Within DFT-LDA, PdP2 (C2/c) (+1.5% biaxial strain in the (001) plane) (remark: without LO-TO splitting) is found to have a maximum zone-center phonon frequency (no LO-TO splitting) of 464 cm⁻¹.

Within PET-OMAD-S (machine-learned potential), Ta3ZrSi4 (Pmm2) (remark: without LO-TO splitting) is found to have a maximum zone-center phonon frequency (no LO-TO splitting) of 417 cm⁻¹.

Within CHGNet 0.3.0 (machine-learned potential), Heusler SnMnNi2 (remark: without LO-TO splitting) is found to have a maximum zone-center phonon frequency (no LO-TO splitting) of 137 cm⁻¹.

Within SevenNet-0 (machine-learned potential), hcp palladium (P6_3/mmc) (remark: without LO-TO splitting) is found to have a maximum zone-center phonon frequency (no LO-TO splitting) of 167 cm⁻¹.

Within DFT (PBE), NbN (niobium nitride) (I4_1md) (remark: without LO-TO splitting) is found to have a maximum zone-center phonon frequency (no LO-TO splitting) of 571 cm⁻¹.

Within DFT (PBE), AlInPSb (Pmm2) (remark: without LO-TO splitting) is found to have a maximum zone-center phonon frequency (no LO-TO splitting) of 348 cm⁻¹.

FePtNiGa (F-43m) was studied in MACE-MPA-0 (machine-learned potential) (remark: without LO-TO splitting), where its maximum zone-center phonon frequency (no LO-TO splitting) equals 178 cm⁻¹.

Within DFT (PBEsol), TiSiC2 (P3m1) (+0.8% (11-20) biaxial strain) (remark: without LO-TO splitting) is found to have a maximum zone-center phonon frequency (no LO-TO splitting) of 714 cm⁻¹.

Within PET-OMat-S (machine-learned potential), SiGe5P8 (Pm) (remark: without LO-TO splitting) is found to have a maximum zone-center phonon frequency (no LO-TO splitting) of 484 cm⁻¹.

GeSSe (C2/m) was studied in rev-vdW-DF2 (remark: without LO-TO splitting), where its maximum zone-center phonon frequency (no LO-TO splitting) equals 330 cm⁻¹.

Within SCAN, cubic tantalum carbide (remark: without LO-TO splitting) is found to have a maximum zone-center phonon frequency (no LO-TO splitting) of 532 cm⁻¹.

Within MACE-MPA-0 (machine-learned potential), a 2D sheet of B2PN (strained -3% along both in-plane axes) (remark: doubtful: it relaxed to a cell whose proportions differ from the given one's by over 8%; without LO-TO splitting) is found to have a maximum zone-center phonon frequency (no LO-TO splitting) of 1048 cm⁻¹.

In the lab, HgS (F-43m) shows a highest zone-centre phonon of 177 cm⁻¹ (film, optical spectra). Within Stillinger-Weber (force field), β-HgS (F-43m) (remark: without LO-TO splitting) is found to have a maximum zone-center phonon frequency (no LO-TO splitting) of 349 cm⁻¹.

Within GFN1-xTB (tight binding), Ni2Co3Si10 (C2/m) (remark: without LO-TO splitting) is found to have a maximum zone-center phonon frequency (no LO-TO splitting) of 370 cm⁻¹.

HfN (hafnium nitride) (P6_3/mmc) (-3% (0001) biaxial strain) was studied in PET-MAD-S 1.6 (machine-learned potential) (remark: without LO-TO splitting), where its maximum zone-center phonon frequency (no LO-TO splitting) equals 643 cm⁻¹.

Within MACE-MPA-0 (machine-learned potential), Zn6MgO7 (Imm2) (remark: without LO-TO splitting) is found to have a maximum zone-center phonon frequency (no LO-TO splitting) of 547 cm⁻¹.